First-principles data

crystal, space group, system, measured, functional, remark, result
TiSi3C4, "Amm2, no. 38", -, -, DFT-PBEsol, -, formation energy -0.13 eV per atom
GaSeBr7, "Pc, no. 7", -, "volume 33.69 Å³/atom (208 K, diffraction)", r2SCAN+D3(BJ), -, volume 33.7 Å³ per atom
Ag3InSn2, P6/mmm, -, -, DFT-PBEsol, -, volume 23.0 Å³ per atom
Pb2Ge2SSe3, "Cmmm, no. 65", -, -, TASK, doubtful: the gap is so narrow that the bands may be inverted, hole mass (harmonic mean over directions) 0.112 m_e
Hf2V3Fe, "R-3m, no. 166", -, -, MACE-MPA-0 (machine-learned potential), -, lowest optical phonon at the zone centre (negative if imaginary) 112.5 cm⁻¹
TeAsI, C2/m, -, -, sX-LDA, -, computed smallest direct gap 1.096 eV; energy relative to the P3m1 structure -0.65 meV/atom
Mg3CdZn3O7, "R3m, no. 160", "(0001) biaxial strain, ε∥ = +2.4%, ε⊥ = 0", -, MACE-MPA-0 (machine-learned potential), -, "energy relative to the unstrained cell 11.00 meV/atom; mean in-plane stress, positive in tension 5.355 GPa"
TiNi5, "P63/mmc, no. 194", -, -, r2SCAN+rVV10, -, computed band gap 0.00 eV
Tl2VSCl5, "I4mm, no. 107", "(001) biaxial strain, ε∥ = +3%, ε⊥ = 0", -, DFT-HSE06, -, "computed smallest direct gap 2.102 eV; energy relative to the unstrained cell 3.695 meV/atom; mean in-plane stress, positive in tension 0.788 GPa"
WPt5, "P4/mmm, no. 123", -, -, MACE-MPA-0 (machine-learned potential), -, lowest optical phonon at the zone centre (negative if imaginary) 44.35 cm⁻¹
TaV2Ni6Zn3, "Cmmm, no. 65", -, -, PET-OMat-S (machine-learned potential), -, bulk modulus 175 GPa
TiTaCr4, "F-43m, no. 216", -, -, SOGGA, -, density of states within about 0.2 eV of the Fermi level 0.624 states/eV per atom